How well do first-principles methods describe trigonal Te (P3221)?

C11
- calculated, PET-OMat-S+D3(BJ) (machine-learned potential): 45.22 GPa
- calculated, GGA-PBE: 28.91 GPa
- calculated, PET-MAD-S 1.6 (machine-learned potential): 22.61 GPa
- calculated, PBE+D3: 52.23 GPa
- calculated, DFT-LDA: 59.63 GPa
- calculated, revPBE+D3(BJ): 64.69 GPa
- calculated, AM05: 46.97 GPa
- calculated, PET-OMat-S (machine-learned potential): 32.22 GPa
- calculated, GGA-PBEsol: 53.89 GPa
- calculated, r2SCAN meta-GGA: 20.76 GPa
- calculated, PBE+D3(BJ): 57.46 GPa
- experiment: 32.8 GPa (trigonal, adiabatic)
- experiment: 32.6 GPa (at room temperature, on a single crystal)
- experiment: 33 GPa
- experiment: 34.4 GPa (single crystal)